Calculations on tungsten aluminum oxide (WAlO4) (space group #14) with HSE06 yield a DOS near EF (about ±0.4 eV) of 0.318 states/eV per atom.
With HSE06, we obtain for scandium niobate (ScNbO4) (space group #12) a calculated largest eigenvalue gap in the neighborhood of the Fermi level of 4.902 eV and a calculated gap between the highest occupied and lowest unoccupied levels of 4.902 eV. When ScNbO4 (monoclinic wolframite-type, P2/c) is measured, the band gap is 4.8 eV (powder, UV-vis diffuse reflectance).
With HSE06+D3(BJ), we obtain for the neutral Vac_Se defect (site 1 of 5) in Pt2SSe5Ta (space group #8) (36 atoms/cell) (remark: doubtful: the average over energy may be far from the value at the Fermi level itself, and can even change the other way) a DOS near EF (about ±0.4 eV) of 0.155 states/eV per atom.
With HSE06, we obtain for the (11-20) surface plane of sodium bisulfide (NaHS) (space group #160) (19.9 Å thick film) an IP of 6.12 eV.
Calculations on ordered Al0.5Ga1.5GeO5 (space group #8) with r2SCAN yield a formation energy per atom of -2.16 eV atom⁻¹.
Calculations on the neutral B_i defect in barium copper phosphide (Ba3Cu4P4) (space group #164) (33 atoms/cell) with SOGGA yield a DOS near EF (about ±0.4 eV) of 0.324 states/eV per atom.
With PBEsol, we obtain for intermetallic TiNi2Ga (space group #123) a V/N of 12.6 Å³/atom. In the lab, TiNi2Ga (Fm-3m) shows a volume of 12.71 Å³/atom (diffraction).
With optB88-vdW, we obtain for the Hf_Np defect in neptunium silicide (NpSi3) (space group #123) (1 out of 8) (remark: doubtful) a cell spin magnetic moment of 2.688 μ_B.
With MS-PBEl, we obtain for the (110) surface of RhSn4 (space group Ccce) (8.3 Å film) a DOS near EF (about ±0.2 eV) of 0.513 states/eV per atom.
Calculations on the (100) surface of KLi2F3 (space group I4/mmm) (3.8 Å film) with N12-SX (remark: doubtful: it includes the strain energy of another functional's geometry) yield an E_surf of 0.44 J/m².
With HSE06, we obtain for the Se_Br defect (next to 2 In and 4 K) in potassium indium bromide (K4InBr5) (space group #87) (1 out of 20) a calculated largest eigenvalue gap in the neighborhood of the Fermi level of 2.751 eV and a calculated gap between the highest occupied and lowest unoccupied levels of 0.000 eV.
With HSEsol, we obtain for the (110) surface of ZnGa4Al5 (space group P2/m) (4.1 Å film) (remark: doubtful: it includes the strain energy of another functional's geometry) an E_surf of 0.81 J/m².